First-principles data

Crystal & Symmetry & Case & lab value & Functional & Remark & Result \\
\hline
MgSi2B12 & Pnma & (100) surface, ending in Mg over 2 Si & - & r²SCAN & - & surface energy 2.2 J m-2 \\
Cd₂BeO₃ & Cmc2₁ & V_Cd & - & r²SCAN with HSE06 band edges & - & number of unpaired electrons in the +2 charge state 0.00; number of unpaired electrons in the -1 charge state 1; number of unpaired electrons in the -2 charge state 0.00 \\
(111) beta-tin monoselenide surface & - & SnSe termination above SnSe, from the bulk band edges & SnSe (orthorhombic (GeS-type, Pnma)): electron affinity = 4.03 eV ((100) face, photoemission plus optical absorption) & HSE06 & - & electron affinity (EA) 4.2 eV \\
NiGeO3 & Pmma & (001) surface, ending in O over Ge and 2 O, from the bulk band edges & - & r²SCAN+U & - & electron affinity (EA) 5.8 eV \\
SrY₂Si₃O₁₀ & P-1 & Sr_Y, Wyck. 2i, x/a = 0.36, y/b = 0.75, z/c = 0.99 & - & r²SCAN with HSE06 band edges & further charges may be stable & acceptor ionization energy (0/−) 1.55 eV; E_CBM - E(0/−) 5.27 eV \\
RbGaCr₂O₈ & C2/m & P_Cr, assuming phase equilibrium with the bulk decomposition products & - & r²SCAN with HSE06 band edges & - & formation energy at the VBM for charge state +1 1.71 eV; formation energy at the VBM for charge state 0 1.48 eV; formation energy at the VBM for charge state -1 3.03 eV \\
bismuth(III) oxide (Bi₂O₃) & P-42₁c & V_O, 8e position (0.18, 0.21, 0.55), grown under conditions most conducive to this defect & - & r²SCAN with HSE06 band edges & further charges may be stable & energy of defect formation with the Fermi level at the gap centre -1.11 eV \\
ErMoO₄F & P2₁/c & V_F & - & r²SCAN with HSE06 band edges & further charges may be stable; 4f levels left out & E(+/0) - E_VBM 4.05 eV; donor ionization energy (+/0) 1.19 eV \\
BaPd2SnBi & P21/m & (100) surface, ending in Pd over BaBi & - & r²SCAN+rVV10 & - & Pd surface-atom displacement along the outward normal, referenced to the slab center -0.67 Å \\
(011) wolframite-type scandium tantalate surface & P2/c & O termination above Sc & - & r²SCAN & - & O surface-atom displacement along the outward normal, referenced to the slab center -0.06 Å \\
monoclinic silicon arsenide & C2/m & P_As, 4i site at (0.33, 0, 0.33), under the growth conditions most favorable for the defect & - & r²SCAN+rVV10 with HSE06 band edges & - & formation energy at the VBM for charge state 0 -0.01 eV \\
Li4Sr3Si2N6 & C2/m & (001) surface, ending in half a plane of Sr over 2 Li, from the bulk band edges & - & r²SCAN & - & E_vac − E_VBM 2.1 eV \\
BaAu2P4 & Fddd & N on P's site, in the growth that favours it most & - & r²SCAN with HSE06 band edges & - & energy of defect formation with the Fermi level at the gap centre 1.60 eV \\
rhombohedral BiAlO3 & R3c & Al vacancy, in the growth that favours it most & - & r²SCAN with HSE06 band edges & further charges may be stable & formation energy at the VBM for charge state -1 5.80 eV; formation energy at the VBM for charge state -3 7.37 eV \\
C₂₀H₂₀F₆O₄PS₁₂ & P-1 & V_O[0], O-rich chemical potentials, position 2i, (x, y, z) = (0.24, 0.56, 0.17) & - & r²SCAN+rVV10 & - & defect formation energy 1.4 eV \\
MgAl₂TiO₆ & R3 & Gd_Mg & - & r²SCAN with HSE06 band edges & further charges may be stable & emission bandwidth at room temperature for hole capture by a center of charge 0 0.68 eV \\
rock-salt strontia & - & Srᵢ & - & r²SCAN with HSE06 band edges & further charges may be stable & E(2+/+) - E_VBM 4.70 eV; E_CBM - E(2+/+) 0.10 eV; donor ionization energy (+/0) 0.02 eV \\
wurtzite ZnO & P63mc & Ga on Zn's site next to Na on Zn's site & - & HSE06 & a level of Na_Zn may be missing & binding energy of the complex (> 0 is attractive) for E_F at the VBM 0.56 eV; binding energy of the complex (> 0 is attractive) for E_F at midgap 0.56 eV; binding energy of the complex (> 0 is attractive) for E_F at the CBM 0.56 eV; binding energy of the complex (> 0 is attractive) for neutral pair from neutral constituents 3.09 eV \\
Bi₂Mg₄O₉ & P-3c1 & V_O, 12g (0.03, 0.37, 0.92) & - & DD-RSH-CAM & further charges may be stable & E(2+/+) - E_VBM 1.83 eV; E_CBM - E(2+/+) 2.17 eV; E(+/0) - E_VBM 2.38 eV; donor ionization energy (+/0) 1.62 eV \\
Sr2MgWO6 & I4/m & Mn on Mg's site & - & r²SCAN with HSE06 band edges & further charges may be stable & emission bandwidth at room temperature for hole capture by a center of charge +1 0.79 eV \\
Cu₂BeSiS₄ & I-42m & V_S & - & r²SCAN with HSE06 band edges & - & zero-phonon transition energy for hole capture by the q = -1 defect 1.76 eV; E_rel (h⁺ capture at q = -1) 0.68 eV; mean phonon energy of the q → q + 1 hole-capture transition with q = -1 22 meV; lower limit on the Huang–Rhys factor for hole capture by a center of charge -1 30.5; classical hole capture barrier (q = -1) 0.44 eV; peak photon energy emitted if hole capture by the -1 charge state is radiative 1.09 eV \\
(111) Ba₂PtZn₃ surface & Fmmm & 2 Zn termination above 2 Ba & - & r²SCAN & - & WF 2.7 eV \\
(001) NaAuS₄O₁₄ surface & P2₁/c & O termination above O, S, O, O and O, from the bulk band edges & - & r²SCAN & - & E_vac − E_VBM 9.2 eV \\
alpha-vanadium(V) oxide & Pmmn & v_O[0], Wyckoff 4e, x = 0.25, y = 0.1, z = 0.49, oxygen-rich growth conditions & - & r²SCAN+rVV10 & - & formation energy before geometry optimization 3.85 eV; total magnetic moment change ΔM 2 Bohr magnetons \\